Computed values

C₁₀H₄Br₂N₄S₄ (P2₁/c); rVV10; atomic volume: 15 Å³/atom [experiment: volume = 15.41 Å³/atom (296 K, diffraction)]
Fe₂Co₂Cu₅Au₃ (Cm), biaxial ε∥ = -1.5%, (001) plane; MACE-MPA-0 (machine-learned potential); atomic volume: 13 Å³/atom
Cu₂GeTe₃ (Imm2); r2SCAN; atomic volume: 27 Å³/atom
Al₂In₂NPAs₂ (Amm2); r2SCAN; atomic volume: 21 Å³/atom